Computed values

1. hcp Cd: PBEsol basal-plane ρλ 12.19 10⁻¹⁶ Ω m², c-axis resistivity scaling figure of merit (ρ_0λ) 11.50 10⁻¹⁶ Ω m²
2. ordered Sc0.5In0.5N (P4/mmm), shear strain of +5.4% between the [001] and [110] directions: HSE06 calculated smallest direct gap 1.697 eV
3. gamma-TiAl (P4/mmm), external pressure of 8 GPa: r²SCAN density of electronic states g(E) within roughly 0.2 eV on either side of the Fermi level 0.768 states/eV per atom, average electron speed at the Fermi level 4.233 10⁵ m/s
4. wulfenite (PbMoO4) (I41/a): PET-OMAD-S (machine-learned potential) bulk elastic modulus 70 GPa [measured: bulk modulus 71 GPa]
5. ordered RbI0.5Cl0.5 (P4/mmm): PBEsol G_Hill 6.36 GPa, aggregate Young's modulus Y (VRH) 16.36 GPa, highest phonon frequency at q = 0 for the cell used in the calculation 107.0 cm⁻¹, mixing enthalpy with respect to Fm-3m RbCl and Fm-3m RbI 46.93 meV per atom, Voigt-Reuss-Hill Poisson ratio ν_VRH 0.287, longitudinal wave velocity of the polycrystalline aggregate 2.565 km/s
6. YScB4 (Pmmm): PET-OMAD-S (machine-learned potential) G_Hill 157.5 GPa, aggregate Young's modulus Y (VRH) 358.5 GPa, highest phonon frequency at q = 0 for the cell used in the calculation 768.1 cm⁻¹, Voigt-Reuss-Hill Poisson ratio ν_VRH 0.138, longitudinal wave velocity of the polycrystalline aggregate 9.120 km/s, S-wave velocity of the polycrystalline material 5.909 km/s
7. Hf2Si (I4/mcm): PBEsol c-axis resistivity scaling figure of merit (ρ_0λ) 11.02 10⁻¹⁶ Ω m²
8. CoTe (P63/mmc): PBE (remark: doubtful) density of electronic states g(E) within roughly 0.2 eV on either side of the Fermi level 0.850 states/eV per atom, average electron speed at the Fermi level 3.187 10⁵ m/s
9. Na3As-type Li3P: PBEsol a-axis length 4.202 Å, length of lattice vector c 7.509 Å, ρ 1.498 g cm⁻³, mean nearest-neighbour distance 2.458 Å, shortest bond length from P to its first coordination sphere 2.426 Å, longest P bond length in the first coordination shell 2.727 Å [measured: a = 4.264 Å (hexagonal), density 1.43 g/cm³ (hexagonal)]
10. WMoCuAl5 (P4/mmm): MACE-MPA-0 (machine-learned potential) bulk elastic modulus 172 GPa
11. CdZnS2 (P-4m2), -1.2% biaxial strain in the (001) plane: PET-OMAD-S+D3(BJ) (machine-learned potential) mean atomic volume 21 Å³ per atom
12. HfSiC2 (R3m), -1.2% equibiaxial strain in (0001): PBEsol min. optical phonon freq. at Γ (imag. as negative) 118.2 cm⁻¹
13. MgAgAs-type LuPtSb: PBEsol bulk elastic modulus 115 GPa
14. B2 RuGa (Pm-3m), at 6 GPa: PBE mean atomic volume 14 Å³ per atom [measured: RuGa (Pm-3m) at ambient pressure: volume 13.64 Å³/atom (diffraction)]
15. Ba3PbSe4 (Pm-3m): PBE mean atomic volume 35 Å³ per atom
16. TiWN2 (P-6m2): PBE density of electronic states g(E) within roughly 0.2 eV on either side of the Fermi level 0.211 states/eV per atom, average electron speed at the Fermi level 2.361 10⁵ m/s
17. ordered Na1.75Li0.25S (P-43m): PBEsol calculated band gap E_g 2.5 eV
18. alpha-NbPd3, shear strain of +2.4% between the [001] and [110] directions: PBEsol electron-phonon resistivity at 300 K 13 micro-ohm cm
19. ordered In0.5Ga0.5N (P3m1), +2.4% biaxial strain parallel to (0001), zero out-of-plane strain: MACE-MPA-0 (machine-learned potential) strain energy 12.85 meV per atom, ⟨σ_∥⟩ (tension positive) 5.991 GPa
20. PbSb2O6 (P-31m), +1% equibiaxial strain in (0001): PET-MAD-S 1.6 (machine-learned potential) strain energy 2.587 meV per atom, ⟨σ_∥⟩ (tension positive) 2.720 GPa
21. Ti2CGe MAX phase (P63/mmc): PBEsol ρ 5.761 g cm⁻³, mean nearest-neighbour distance 2.258 Å, a-axis length 3.055 Å, length of lattice vector c 12.86 Å, mean bond length between the Ge site and its 6 nearest neighbours 2.717 Å [measured: density 5.68 g/cm³ (theoretical density from lattice parameters), a = 3.078 Å (powder)]
22. zinc blende CdS (F-43m): PBE reciprocal of the direction-averaged inverse hole effective mass 0.282 mₑ, G_Hill 17.37 GPa, aggregate Young's modulus Y (VRH) 47.03 GPa, elastic stiffness coefficient c11 66.58 GPa, elastic stiffness coefficient c12 47.09 GPa [measured: CdS (hexagonal, P63mc): shear modulus 15 GPa (293 K, polycrystal average from single-crystal data), Young's modulus 42 GPa (polycrystal, 293 K); CdS (phase not stated): hole mass 0.8 m_e (weighted average)]
23. hcp Y (P63/mmc), +0.5% equibiaxial strain in (0001): r²SCAN electron-phonon resistivity at 300 K 58 micro-ohm cm [measured: unstrained Y (hcp, P63/mmc): resistivity 59 μΩ cm (298 K)]
24. beta-BaCu2S2, +3% equibiaxial strain in (001): HSEsol calculated band gap E_g 1.0 eV [measured: unstrained BaCu2S2 (α, Pnma): band gap 2.3 eV]